First-principles data

Formula	Symmetry	Case	Method	Electron effective mass [electron masses]	experiment
LuScInN3	I4mm	-	DFT (r2SCAN)	0.30	-
NaNCO	R3m, no. 160	-1% biaxial strain in the (0001) plane	DFT (PBEsol)	0.65	-
Cs4ICl3	Im-3m	-	DFT-LDA	0.49	-
zinc monoxide	-	-	DFT (r2SCAN)	0.19	electron mass 0.24 mₑ
c-boron monoarsenide	-	-1.5% biaxial strain in the (001) plane	DFT (PBE)	0.29	-
hexagonal tripotassium antimonide	-	-	DFT (r2SCAN)	0.17	-
Ga<sub>3</sub>AlAs<sub>4</sub>	R3m, no. 160	-	mBJ	0.11	-
In<sub>2</sub>AlPAs<sub>2</sub>	I-4m2, no. 119	-	DFT (PBE)	0.04	-